Calculated properties

Cu<sub>2</sub>SrS<sub>2</sub> [Fddd, no. 70]; HSE06 hybrid DFT; calculated band gap: 1.93 eV
Y<sub>3</sub>Si<sub>5</sub>ON<sub>9</sub> [Pbcm, no. 57]; HSE06 hybrid DFT; calculated band gap: 3.82 eV [experimental value: band gap 4.0 eV (powder)]